Simulation summary

Experiment gives Mn3SnC (Pm-3m) an ordered moment of 2.5 μB (cubic antiperovskite, for Mn, 6 K, neutron powder diffraction). GGA-PBEsol predicts that cubic Mn₃SnC (space group Pm3̄m, #221) has a near-Fermi-level density of states (DOS, window half-width ≈ 0.2 eV) of 0.822 states/eV per atom, an electron spin polarization in an energy window around E_F of -34.84 % and a largest on-site spin moment of 1.092 μB.